{"formula": "Cd3SeTe2", "sg": "No. 5", "xc": "PBEsol", "volume [Å³ per atom]": 28.5}
{"formula": "ordered Ga0.5In0.5N", "sg": "No. 166", "xc": "PBEsol", "density [g/cm³]": 8.035, "mean distance to the nearest neighbour [Å]": 2.189, "lattice constant a [Å]": 3.138, "lattice constant c [Å]": 15.45, "mean distance from the Ga site to its 6 nearest neighbours [Å]": 2.154}
{"formula": "As4O3Si3Y2", "sg": "No. 113", "xc": "PBE", "remark": "doubtful", "mean electron effective mass [electron masses]": 0.64}
{"formula": "PbFCl-type lanthanum oxyiodide", "sg": "No. 129", "xc": "PBE+D3(BJ)", "calculated band gap [eV]": 3.36, "experiment": "optical gap 4.82 eV (powder, diffuse reflectance edge)"}
{"formula": "ordered In0.8Ga0.2P", "sg": "No. 44", "case": "-1.2% uniaxial strain along [001]", "xc": "MACE-MPA-0 (machine-learned potential)", "energy relative to the unstrained cell [meV/atom]": 0.603, "uniaxial stress, positive in tension [GPa]": -0.630}
{"formula": "BaF6GaLi", "sg": "No. 149", "xc": "PBE0@PBE", "calculated band gap [eV]": 9.13}
{"formula": "Sn2ZrTiO6", "sg": "Fm-3m", "xc": "PBEsol", "formation energy [eV per atom]": -2.35}
{"formula": "AuCs3Te", "sg": "No. 194", "case": "at 2 GPa", "xc": "PBEsol", "volume [Å³ per atom]": 49.0}
{"formula": "Cr3N4Nb", "sg": "No. 123", "case": "on the lattice of Ti3NbN4", "xc": "r2SCAN+rVV10", "density of states within about 0.2 eV of the Fermi level [states/eV per atom]": 0.290, "spin polarisation near the Fermi level [%]": 2.00, "largest spin moment on one atom [μB]": 2.945}
{"formula": "iron", "sg": "No. 139", "xc": "LDA", "density of states within about 0.4 eV of the Fermi level [states/eV per atom]": 1.452, "largest spin moment on one atom [μB]": 1.253, "experiment": "Fe (γ (fcc), Fm-3m): ordered moment 0.7 μB (for Fe, approximate, metastable γ-Fe at low temperature)"}
{"formula": "pre-perovskite lead titanium oxide", "sg": "No. 87", "xc": "r2SCAN", "hole mass (harmonic mean over directions) [m_e]": 1.194}
{"formula": "barium pernitride", "sg": "No. 15", "case": "-2.4% uniaxial strain along [100]", "xc": "r2SCAN", "density of states within about 0.2 eV of the Fermi level [states/eV per atom]": 0.484, "energy relative to the unstrained cell [meV/atom]": 1.728, "uniaxial stress, positive in tension [GPa]": -1.224}
{"formula": "ordered Sr0.5Ca0.5", "sg": "No. 51", "xc": "PBE", "density of states within about 0.2 eV of the Fermi level [states/eV per atom]": 1.237, "mean Fermi velocity [10⁵ m/s]": 2.362}
{"formula": "AsPSnZn", "sg": "No. 25", "xc": "MACE-MPA-0 (machine-learned potential)", "formation energy [eV per atom]": -0.19}
{"formula": "rock salt zirconium mononitride", "xc": "PBE", "density of states within about 0.2 eV of the Fermi level [states/eV per atom]": 0.337, "mean Fermi velocity [10⁵ m/s]": 10.11, "shear modulus (Hill average) [GPa]": 147.8, "Young's modulus (Hill average) [GPa]": 370.6, "elastic constant C11 [GPa]": 528.9, "elastic constant C12 [GPa]": 111.2, "experiment": "shear modulus 157 GPa (cubic rocksalt), Young's modulus 510 GPa (fcc), C11 471 GPa (295 K, neutron scattering), C12 88 GPa (rock salt)"}
{"formula": "Hf2N6NbZr3", "sg": "No. 156", "xc": "PBEsol", "lattice constant a [Å]": 3.113, "lattice constant c [Å]": 16.32, "density [g/cm³]": 9.788, "mean distance to the nearest neighbour [Å]": 2.239, "shortest distance from Hf to its first shell of neighbours [Å]": 2.227, "longest distance from Hf to its first shell of neighbours [Å]": 2.283}
{"formula": "As4Na4SbTa", "sg": "No. 23", "xc": "MS2", "remark": "doubtful: it includes the strain energy of another functional's geometry", "formation energy [eV per atom]": -0.32}
{"formula": "stannic oxide", "sg": "No. 227", "xc": "HSE06@PBE", "calculated smallest direct gap [eV]": 3.524, "experiment": "SnO2 (rutile, P42/mnm): band gap 3.5 eV"}
{"formula": "Sn4Te3Se", "case": "sheet, on the lattice of Ge4Te3Se", "xc": "LDA", "remark": "doubtful", "work function [eV]": 3.87}
{"formula": "Cd4SSeTe2", "sg": "No. 111", "xc": "LDA", "formation energy [eV per atom]": -0.46}
{"formula": "AgBaCuO5Y", "sg": "No. 99", "case": "+0.5% biaxial strain in the (001) plane", "xc": "SCAN", "net magnetic moment [μB per atom]": 0.10}
{"formula": "rock salt niobium(IV) carbide", "xc": "LDA", "elastic constant C44 [GPa]": 178.4, "Poisson's ratio (Hill average)": 0.227, "longitudinal speed of sound in a polycrystal [km/s]": 8.852, "transverse speed of sound in a polycrystal [km/s]": 5.260, "elastic Debye temperature [K]": 785.3, "experiment": "C44 150 GPa (rock salt, single crystal), Poisson's ratio 0.22 (experiment of Brown et al. 1966), Debye temperature 761 K (NaCl type, calorimetric)"}
{"formula": "Ag2O2Zn", "sg": "No. 14", "case": "-2% biaxial strain in the (100) plane", "xc": "PBE", "lattice constant a [Å]": 8.650, "lattice constant b [Å]": 5.652, "lattice constant c [Å]": 6.111, "density [g/cm³]": 6.970, "mean distance to the nearest neighbour [Å]": 2.055, "shortest distance from O to its first shell of neighbours [Å]": 1.945}
{"formula": "C2SiW", "sg": "No. 186", "case": "+3% uniaxial strain along [11-20], other dimensions held", "xc": "r2SCAN", "density of states within about 0.2 eV of the Fermi level [states/eV per atom]": 0.313}